Computed values

zinc-blende beryllia, -0.8% biaxial strain in the (111) plane by r²SCAN → average volume per atom 6.8 Å3/atom [experimental value: unstrained BeO (P63mc): volume = 6.90 Å³/atom (diffraction)]